Compound & Symmetry & System & experiment & Functional & Remark & Result \\
\hline
TbB4 & P4/mbm & - & a = 7.12, c = 4.042 Å (ThB4 type, single crystal, neutron diffraction) & vdW-DF2 & - & lattice constant a 7.175 Å; lattice constant c 4.087 Å \\
δ-caesium lead triiodide & - & - & a = 10.45, b = 4.796, c = 17.76 Å (single crystal, 295 K, single-crystal X-ray diffraction, on the paper's own axes) & MS2 & - & lattice constant a 10.645 Å; lattice constant b 4.820 Å; lattice constant c 17.988 Å \\
rock-salt ytterbium(II) telluride & - & - & bulk modulus 46 GPa (298 K) & BEEF-vdW & - & bulk modulus 32 GPa \\
HoFeO3 (holmium ferrite) & Pnma & - & volume 11.22 Å³/atom (diffraction) & B3LYP & - & volume 11.4 Å³/atom \\
Ag3CuS2 & I41/amd & on the r2SCAN structure & optical gap 1.05 eV (jalpaite, I41/amd, optical reflectance) & hybrid DFT (HSE06) & - & computed band gap 0.96 eV \\
Ca4GdO(BO3)3 (calcium gadolinium oxoborate) & Cm & - & static permittivity 9.4 (along a, capacitance at 100 kHz) & r2SCAN+rVV10, with HSE06's ε∞ & - & static permittivity 10.0 \\
Hg3AsS4Cl & P6_3mc & - & - & MS2 & - & energy of formation -0.26 eV/atom \\
chalcopyrite cadmium tin diarsenide & I-42d & - & - & r2SCAN+rVV10 & - & cohesive energy 2.91 eV per atom \\
PtTe & R-3m & - & - & DFT (PBE) & - & energy of formation -0.34 eV/atom \\
aragonite-type strontium carbonate & - & - & bulk modulus 58 GPa (strontianite, diamond-anvil direct volume measurement) & r2SCAN0, Reuss's bound, as under hydrostatic pressure & - & bulk modulus 64 GPa \\
BaAl4Se7 & Pc & structure relaxed with r2SCAN+rVV10 & - & hybrid DFT (HSE06) & - & computed band gap 3.32 eV \\
face-centered cubic gold & - & - & a = 4.078 Å (fcc, 298 K) & optB86b-vdW & - & lattice constant a 4.121 Å \\
cubic boron antimonide & - & - & - & RPBE & - & lattice constant a 5.309 Å \\
L12-ordered Mn3Ir & - & - & - & optB86b-vdW & - & net moment 0.34 μB/atom \\
TiS3 (titanium trisulphide) & P2_1/m & - & - & HSE06+D3 & - & highest phonon at Γ with LO-TO splitting 589 cm⁻¹ \\
half-Heusler ZrCoSb & F-43m & - & - & LAK & - & elastic constant C33 276 GPa; elastic constant C44 68.4 GPa; elastic constant C66 68.4 GPa \\
GdAgGe & P-62m & - & - & hybrid DFT (HSE06) & - & Debye temperature 298 K \\
hexagonal nickel sulphide & - & - & band gap 0.15 eV (hexagonal NiAs-type, low-temperature phase, single crystal, optical reflectivity) & B3LYP & - & computed band gap 2.17 eV \\
beta-GeS2 & P21/c & - & formation enthalpy -125 kJ/mol (at 298 K, by fluorine bomb calorimetry) & B3LYP & it relaxed far from the starting structure & energy of formation -0.39 eV/atom \\
B20 cobalt monosilicide & - & - & a = 4.447 Å (FeSi type (B20), X-ray diffraction) & vdW-DF3-opt2 & - & lattice constant a 4.414 Å \\
scheelite-type potassium metaperiodate & - & - & - & r2SCAN+D3 & - & electronic permittivity 2.69 \\
orthorhombic praseodymium scandium oxide & - & - & PrScO3 (Pnma): refractive index 2.2 (film, ellipsometry at 400 nm) & DFT (PBE) & of the electrons alone, at long wavelengths & refractive index 2.22; birefringence 0.0597 \\
LaB6 (lanthanum hexaboride) & Pm-3m & - & C44 90.1 GPa (single crystal, 300 K, sound velocity) & B3LYP & - & elastic constant C33 470 GPa; elastic constant C44 87.6 GPa; elastic constant C66 87.6 GPa \\
stannite copper zinc tin selenide & - & - & Cu2ZnSnSe4 (kesterite): band gap 1.0 eV (direct) & r2SCAN0 & - & computed band gap 1.60 eV \\